Computed values

1T-SnSe2 in P-3m1, trigonal; HSE06+D3; calculated band gap: 1.41 eV; vs observed: optical gap 1.21 eV (300 K, piezoreflectance)
tin sulfide SnS2 in I-42d, tetragonal; evGW@r2SCAN; calculated band gap: 3.98 eV; vs observed: SnS2 (P-3m1): band gap 2.28 eV (single crystal, XPS and inverse photoemission)
LaCeAu2Sb2Bi2 in Pmm2, orthorhombic, (1,1) superlattice; DFT-r2SCAN; calculated band gap: 0.00 eV
InAg3Sb in Pmmn; DFT-PBEsol; calculated band gap: 0.00 eV
ordered Sr0.5Ca0.5O in R-3m, rhombohedral, (2,2) superlattice; DFT-HSE06; calculated band gap: 4.89 eV
A15 Cr3Si; DFT-HSE06; calculated band gap: 0.00 eV; vs observed: band gap 0 eV (A15, metallic, no gap)
Mo-Rh-Co compound Mo2RhCo in I4/mmm, tetragonal; DFT (LDA); calculated band gap: 0.00 eV
magnesium zinc carbide MgZnC in P4/mmm, tetragonal, (2,2) superlattice; DFT-HSE06; calculated band gap: 1.10 eV
scandium cobalt boride ScCoB2 in Amm2, orthorhombic; PBEsol+DMFT; calculated band gap: 0.00 eV
Rh-Pt-Ag compound RhPtAg in P2/c, monoclinic, (2,2) superlattice; DFT-r2SCAN; calculated band gap: 0.00 eV
ordered Ga0.5Al0.25In0.25P0.25As0.75 in Pm, monoclinic, (1,1) superlattice; TASK; calculated band gap: 1.69 eV
NaCl-type InAs; DFT-r2SCAN; calculated band gap: 0.00 eV; vs observed: InAs (zinc blende, F-43m): band gap 0.42 eV
calcium tin oxide Ca6Sn2O in P-3m1, trigonal; HISS+SOC; calculated band gap: 0.51 eV
Ti-Ag-Au compound Ti2AgAu in Pmm2, orthorhombic, (3,3) superlattice; DFT-HSE06; calculated band gap: 0.00 eV
yttrium silver oxide YAgO2 in P6_3/mmc, hexagonal; rSCAN; calculated band gap: 2.85 eV
Mn-V-Rh compound MnVRh2 in P4/mmm, tetragonal, (2,2) superlattice; DFT-HSE06 (remark: not the ground state); calculated band gap: 0.00 eV
magnesium gold boride MgAuB4 in P6/mmm, hexagonal, (1,1) superlattice; AM05; calculated band gap: 0.00 eV
HgAsP in Pmma, orthorhombic, (1,1) superlattice; mBEEF; calculated band gap: 0.00 eV
ordered ScTe0.5Se0.25S0.25 in R3m, rhombohedral, (2,2) superlattice; DFT-r2SCAN; calculated band gap: 0.00 eV
gold manganese rhodium sulfide Au2MnRhS4 in P2, monoclinic, (1,1) superlattice; HISS (remark: doubtful: the cell isn't fully relaxed); calculated band gap: 0.00 eV
Cs2AgCuTe2 in P-6m2; vdW-DF-cx; calculated band gap: 0.66 eV
WC-type MoN in P-6m2; DFT-HSE06; calculated band gap: 0.00 eV; vs observed: MoN (P63mc): band gap 0 eV (a metal, no gap)
Sr6SeTeS4 in C2; DFT-HSE06; calculated band gap: 3.01 eV
Bi2PbSnO4Cl2 in Amm2, orthorhombic; PBE0@PBE; calculated band gap: 3.04 eV